First-principles data

| crystal | symmetry | case | method | remark | mean atomic volume [Å³ per atom] | observed |
|---|---|---|---|---|---|---|
| Mn2Co2Al7 | C2/m | biaxial ε_∥ = +2%, (001) plane | r2SCAN | - | 14.0 | - |
| Ti5Ni2Si2Ge2 | P3m1 | - | PBEsol | - | 14.8 | - |
| WZn6 | Fm-3m | - | PET-OMAD-S (machine-learned potential) | - | 15.5 | - |
| CCl3F3Si | C2/m | - | SevenNet-l3i5+D3(BJ) (machine-learned potential) | - | 21.5 | volume = 21.24 Å³/atom (diffraction) |
| Ge6SnSe8 | R-3 | - | rev-vdW-DF2 | - | 25.8 | - |
| AgInTe2 | I-42d | - | r2SCAN | - | 34.1 | volume = 33.02 Å³/atom (diffraction) |
| TiAgCoCu | Pmmm | - | MACE-MPA-0 (machine-learned potential) | doubtful: it relaxed to a cell whose proportions differ from the given one's by over 8% | 14.0 | - |
| MgHgZnS3 | Imm2 | - | LDA | - | 21.9 | - |
| Nb3Mo2CrC2N4 | Cm | - | HSE06 | - | 10.1 | - |
| Nb2In | I4/mmm | - | HSE06 | - | 19.2 | - |
| Ga2Al2B3As7 | R3m | biaxial ε_∥ = -1.5%, (0001) plane | PET-OMAD-S (machine-learned potential) | - | 18.3 | - |
| PtAuO2 | P2/m | uniaxial strain ε = -1% along [001] | r2SCAN | - | 14.1 | - |
| Cs2NaZnF6 | Fm-3m | - | r2SCAN | - | 16.5 | - |
| Sc3Cd2In | P4/mmm | - | r2SCAN | - | 22.1 | - |
| SbB3P3As | Cm | - | PBEsol | - | 16.1 | - |
| TiRu6Si5 | Cmmm | -0.5% uniaxial strain along [010] | MACE-MPA-0 (machine-learned potential) | - | 12.9 | - |
| Co3CuTi2 | P3m1 | at 4.5 GPa | EAM (force field) | - | 13.1 | - |
| C16H12N8S2 | P-1 | - | r2SCAN+D3(BJ) | - | 10.1 | volume = 10.72 Å³/atom (153 K, diffraction) |
| inverse Heusler Mn2FeGa | F-43m | - | mBEEF | doubtful | 12.4 | - |
| YTaO4 | Cmc21 | - | optPBE-vdW | - | 13.5 | YTaO4 (P2/c): volume = 12.25 Å³/atom (diffraction) |
| WCrNi | Imma | +1% biaxial strain in the (010) plane | PBEsol | - | 12.4 | - |
| Sc4Ta3NbO16 | C2 | - | PBEsol | - | 11.6 | - |
| TiIrNi2Ge2 | P4mm | - | HSE06 | - | 13.4 | - |
| U2Ta | P6/mmm | - | r2SCAN | - | 19.2 | - |
| Zr4PdSi4 | C2/m | - | PBEsol | - | 16.9 | - |
| WIr3 | Pm-3m | - | GAM | - | 14.6 | WIr3 (P63/mmc): volume = 14.35 Å³/atom (diffraction) |
| Ba2SiGeTe6 | P1 | - | PBEsol | - | 35.0 | - |
| Ag2TiN2 | P-3m1 | - | r2SCAN | - | 12.5 | - |
| Nb2SeS | Pmm2 | Pmm2 chemical order, 50% hetero-pairs | r2SCAN | - | 16.8 | - |
| D019 Ti3In | P63/mmc | +1% biaxial strain in the (0001) plane | PBEsol | - | 17.6 | - |
| ZrW3Si2 | Fmm2 | - | r2SCAN | - | 15.5 | - |
| V5Se2 | I4/mmm | - | rVV10 | - | 16.0 | - |